First-principles data

[LAK] HfO6Sr2Ti in I4/m (remark: doubtful: it includes the strain energy of another functional's geometry): heat of formation = -3.64 eV atom⁻¹
[PBE+U] AgBiCoO4 in R-3: magnetic moment = 0.00 μB per atom
[mBJ] δ-Ga2O3, at 5 GPa: computed direct band gap = 4.598 eV; vs lab value: Ga2O3 (β, C2/m) at ambient pressure: smallest direct gap = 4.9 eV (ARPES)
[optB88-vdW] W2S3Se, sheet, +1% uniaxial strain in its plane, at right angles to a shortest lattice vector, other dimensions held (remark: doubtful): ionization energy = 5.56 eV
[PET-OMAD-S (machine-learned potential)] Au5Rb in P6/mmm, +1.8% shear strain between [1-100] and [11-20]: energy difference ΔE with respect to the unstrained lattice = 0.641 meV atom⁻¹, shear stress component = 0.531 GPa
[DFT (PBE)] MgMoO6Pb2 in Fm-3m: V/N = 12.9 Å^3/atom
[HSE06@PBE] Cl4PbSn, isolated sheet: computed bandgap = 3.35 eV
[DFT (PBEsol)] Cu3Ni3Sn2 in Pm, +3% biaxial strain in the (001) plane: near-Fermi-level density of states (DOS, window half-width ≈ 0.2 eV) = 0.556 states/eV per atom
[PET-OMat-S (machine-learned potential)] AlCu2GaSe4 in I-4: V/N = 22.4 Å^3/atom
[MACE-MPA-0 (machine-learned potential)] LiTe2Ti in P-3m1: V/N = 23.6 Å^3/atom
[RPBE] Hf2Zr3O10 in R-3m: conduction-band effective mass = 0.89 mₑ
[SevenNet-l3i5 (machine-learned potential)] Cu8S7Se in P3m1: c44 = 16.14 GPa
[MACE-MPA-0 (machine-learned potential)] Sr2ZrPbO6 in P4/mmm, on the lattice of Ba2ZrPbO6: c44 = 54.07 GPa, Poisson's ratio (Voigt–Reuss–Hill average) = 0.256, vL (polycrystal) = 5.624 km s⁻¹, speed of sound (shear waves, polycrystal) = 3.222 km s⁻¹, ΘD (elastic) = 423.7 K
[DFT (r2SCAN)] Cd5S3Se2 in I-4m2: V/N = 26.7 Å^3/atom
[DFT (PBE)] CdCs2FeN6Si6 in Fm-3m: conduction-band effective mass = 0.82 mₑ
[SevenNet-0 (machine-learned potential)] Hf2O6Ti in Immm: K0 = 233 GPa
[EAM (force field)] Co2Fe6Ni3Pt in Pm, +1.2% biaxial strain in the (001) plane: energy difference ΔE with respect to the unstrained lattice = 0.077 meV atom⁻¹, mean in-plane stress (negative in compression) = -0.344 GPa
[DFT (PBE)] Hf4Ni7Ge6 in Im-3m: maximum spin magnetic moment on a single atom = 0.000 Bohr magnetons
[rSCAN] PtGe2 in Pnnm, +2% biaxial strain in the (001) plane: near-Fermi-level density of states (DOS, window half-width ≈ 0.2 eV) = 0.358 states/eV per atom
[PET-OMat-S (machine-learned potential)] CGe5Pb2Si4 in P3m1: heat of formation = 0.39 eV atom⁻¹
[HSE06@PBE] Cl2Ga in Pnna, +3% biaxial strain in the (001) plane: computed direct band gap = 4.783 eV
[DFT (PBE)] wurtzite AlN in P63mc (remark: without LO-TO splitting): highest optical phonon frequency at Γ = 706 cm^-1; vs lab value: AlN (F-43m): highest zone-centre phonon = 646 cm⁻¹ (film, infrared spectroscopic ellipsometry)
[PBE+D3(BJ)] Ca2Sb2Te5 in P-3m1: heat of formation = -0.78 eV atom⁻¹
[DFT (LDA)] AsIn4P2Sb in R3m: computed bandgap = 0.00 eV
[DFT (r2SCAN)] Ba4O12TiZr3 in P4/mmm: heat of formation = -3.54 eV atom⁻¹
[PET-OMat-S (machine-learned potential)] cubic BAs in F-43m: heat of formation = -0.01 eV atom⁻¹
[DFT (PBEsol)] Al3N6Sc2Y in C2/m (remark: without LO-TO splitting): highest optical phonon frequency at Γ = 710 cm^-1
[CHGNet 0.3.0 (machine-learned potential)] Fe6Co5Ni in Cmmm, -0.5% biaxial strain in the (001) plane (remark: doubtful: it relaxed to a cell whose proportions differ from the given one's by over 8%): V/N = 11.4 Å^3/atom
[r2SCAN+D3(BJ)] MgS4Zn3 in P3m1, +0.75% biaxial strain in the (0001) plane: energy difference ΔE with respect to the unstrained lattice = 1.027 meV atom⁻¹, mean in-plane stress (negative in compression) = 1.085 GPa
[DFT (PBE)] AlIn4P5 in R3m: directionally averaged hole effective mass (harmonic mean) = 0.158 mₑ
[DFT (PBEsol)] CsW2O6 in Fd-3m: a-axis lattice constant = 10.33 Å, calculated density = 7.194 g/cc, average nearest-neighbor distance = 2.075 Å, smallest first-neighbour distance of oxygen = 1.928 Å, d_max from O to its first coordination shell = 1.928 Å; vs lab value: a = 10.321 Å (single crystal, 250 K, synchrotron single-crystal X-ray diffraction)
[DFT (PBE)] C2HfTa in P4/mmm: c13 = 123.2 GPa, c33 = 596.1 GPa, c44 = 184.9 GPa